Computed values

formula  space group  system  measured  method  remark  result
Ge4SSeTe2  Pm  +2.25% shear strain between [100] and [010]  -  GGA-PBE  -  calculated smallest valence-to-conduction band gap at the same k-point 0.486 eV
rhombohedral Al$_4$P$_3$Sb  R3m  -  -  GGA-PBEsol  -  min. optical phonon freq. at Γ (imag. as negative) 52.15 1/cm
InGaSe$_2$  -  2D slab  -  HSE06+D3(BJ)  doubtful: the step to a band edge, which was taken from another method's bands, may not hold here  calculated electronic band gap 2.3 eV
orthorhombic Zr$_2$VPd$_3$Si$_3$  Amm2  -  -  revTPSS  -  N(E) within ~0.2 eV of E$_F$ 0.425 states/eV per atom; spin polarization near E$_F$ 7.87 %; largest local magnetic moment (spin contribution) 1.091 μB
IrAg2CuAl2  P-4m2  -  -  GGA-PBE  doubtful  N(E) within ~0.2 eV of E$_F$ 0.346 states/eV per atom
SC16 aluminium arsenide  -  -  AlAs (F-43m): shear modulus = 44 GPa, Young's modulus = 116 GPa  r2SCAN+D3(BJ)  -  polycrystalline shear modulus in the Voigt-Reuss-Hill approximation 51.21 GPa; Young's modulus (Voigt–Reuss–Hill average) 125.6 GPa; c$_{11}$ 141.8 GPa; c$_{12}$ 43.95 GPa; c$_{44}$ 52.80 GPa
monoclinic Nb$_3$AsP$_2$  C2  -  -  r2SCAN+rVV10  -  volume per atom 16 Å³ per atom
Hf2ZrTaN4  Cmmm  -  -  GGA-PBEsol  -  volume per atom 11 Å³ per atom
orthorhombic bismuth orthovanadate  Cmmm  -  BiVO4 (Pbcn): volume = 13.46 Å³/atom (diffraction)  vdW-DF-cx  -  volume per atom 13 Å³ per atom
tetragonal Ga$_4$AlSb$_5$  I-4m2  -  -  GGA-PBE  -  c$_{44}$ 36.02 GPa; Voigt-Reuss-Hill Poisson ratio ν$_{VRH}$ 0.237; empirical Vickers hardness estimate 4.360 GPa; polycrystalline longitudinal sound velocity 4.070 km/s; aggregate shear-wave velocity V$_S$ 2.390 km/s; Debye temperature from elastic constants 253.7 K
trigonal GeSi$_4$C$_5$  P3m1  -  -  PET-MAD-S 1.6 (machine-learned potential)  -  bulk modulus B 203 GPa
trigonal stannic oxide  P3$_2$21  -  SnO2 (P42/mnm): band gap = 3.5 eV (approximate)  PBE0  -  calculated electronic band gap 4.1 eV